Simulation summary

Task: estimate the r²SCAN result for Mg₂Cd₃S₃Se₂ (R3m).
Answer: formation energy from the elements -1.11 eV atom⁻¹

Q: What does DFT-LDA give for In₂Ga₂SSe₃ (Pm) (remark: doubtful: it includes the strain energy of another functional's geometry)?
A: The formation energy from the elements is -0.53 eV atom⁻¹.

Measurements on PdF3 (R-3) find a formation enthalpy of -482 kJ/mol, or -1.25 eV/atom.
Task: estimate the DFT-LDA result for PdF₃ (P321) (remark: doubtful: it includes the strain energy of another functional's geometry).
Answer: formation energy from the elements -1.41 eV atom⁻¹

Q: What does OFR2 give for Ta3Mo (P21/m) (remark: doubtful: it includes the strain energy of another functional's geometry)?
A: The formation energy from the elements is -0.10 eV atom⁻¹.

Q: What does r2SCAN+SOC give for CsI₂Br (Pnma) (remark: doubtful: it includes the strain energy of another functional's geometry)?
A: The formation energy from the elements is -1.22 eV atom⁻¹.

Task: estimate the r²SCAN result for ordered Sr₀.₅Ca₁.₅Si (Pmc2₁).
Answer: formation energy from the elements -0.54 eV atom⁻¹

Task: estimate the r²SCAN result for Cs2GeF2Br2Cl2 (Fmmm).
Answer: formation energy from the elements -1.99 eV atom⁻¹

Task: estimate the GGA-PBEsol result for YRhAl5 (P4/mmm).
Answer: formation energy from the elements -0.63 eV atom⁻¹

Task: estimate the GGA-PBEsol result for GdLa₂O₃ (P-3m1).
Answer: formation energy from the elements -2.96 eV atom⁻¹

Task: estimate the r2SCAN+rVV10 result for Ti4CrN5 (R-3m) (remark: doubtful: it includes the strain energy of another functional's geometry).
Answer: formation energy from the elements -1.80 eV atom⁻¹

Q: What does MACE-MPA-0 (machine-learned potential) give for Ni2GaSi (P4/mmm)?
A: The formation energy from the elements is -0.37 eV atom⁻¹.

Q: What does SevenNet-0 (machine-learned potential) give for Ac₂Cd₂AsPO₂ (Imma)?
A: The formation energy from the elements is -1.82 eV atom⁻¹.